Ni3Pt13Cu2 [P-31m] was studied in DFT (r2SCAN), where its total magnetic moment per atom equals 0.24 μB/atom.

double perovskite La2MgSnO6 was studied in hybrid DFT (HSE06), where its calculated minimum direct band gap equals 6.02 eV.

SrAl2S4 [Cccm] was studied in HSEsol, where its calculated minimum direct band gap equals 4.88 eV, its calculated band gap including spin-orbit coupling equals 4.84 eV, its ρ_calc equals 2.80 g cm⁻³ and its formation energy with respect to competing phases equals 8 meV atom⁻¹.

Within DFT (LDA), Sr3CuZn2Si3 [Cmcm] is found to have a compression modulus of 64 GPa.

Within hybrid DFT (HSE06), Ac2Si2S7 [P-1] is found to have a calculated minimum direct band gap of 3.65 eV, a calculated band gap including spin-orbit coupling of 3.57 eV, a ρ_calc of 4.59 g cm⁻³ and a formation energy with respect to competing phases of 6 meV atom⁻¹.

Within PET-OMat corrected by r²SCAN, by classical dynamics, Cu3FeS4 [I-42m] (remark: an upper limit) is found to have a log Cu tracer diffusivity (or upper bound) in the defect-free crystal at 600 K of -8.51 log₁₀ of cm²/s.

Within DFT (r2SCAN), NaScPd6 [P4/mmm] is found to have a ρ_calc of 9.31 g cm⁻³, an atomisation energy per atom of 4.17 eV/atom and a density of states at the Fermi energy of 0.833 per eV per atom.

The (100) surface plane of K8HfMo6O24 [P21/c] was studied in DFT (r2SCAN), where its cation-site H2O adsorption energy equals -0.76 eV, its cation-site NH3 adsorption energy equals -0.52 eV and its relative energy of adsorption ΔEad(H2O) − ΔEad(NH3) at a surface metal or metalloid ion equals -0.24 eV.

Sr4Ga2O6Te [I4/mmm] was studied in r²SCAN+rVV10, where its cell volume per atom equals 16.0 Å³/atom.

The (0001) surface plane of Ag2Pt3HfSe6 [P-3m1] was studied in r²SCAN+rVV10, where its surface energy equals 0.54 J/m2.

Within DFT-PBEsol, La2CeYTi2O10 [Pm] (remark: the magnetic order is undecided) is found to have a total magnetic moment per atom of 0.06 μB/atom.

Within DFT (r2SCAN), CsIr2O4 [P21/m] is found to have a formation enthalpy of -1.03 eV/atom.

Within DFT (r2SCAN), LiNbTeO6 [R3] is found to have a shear modulus of 104 GPa and an elastic modulus of 242 GPa.

Cs2Y3BO4N2 [R-3m] was studied in r²SCAN0, where its calculated bandgap equals 4.03 eV.

Within r²SCAN+rVV10, Be7P3ON9 [Pmc21] is found to have a self-trapped hole (STH) binding energy of 0.18 eV and a hole polaron level depth (ε_pol − E_VBM) of 1.13 eV.

Within hybrid DFT (HSE06), Ga3AlN4 [Pm] is found to have a calculated minimum direct band gap of 3.72 eV and a calculated band gap including spin-orbit coupling of 3.72 eV. When Al0.25Ga0.75N (alloy) is measured, the optical gap is 4.2 eV (film, nanostructure, 10 K, approximate absorption edge, waveguide layer in GaN quantum dot heterostructure, photoluminescence excitation). When Ga3AlN4 (alloy, P63mc) is measured, the band gap is 3.95 eV (film, 106 nm, 300 K, spectroscopic ellipsometry).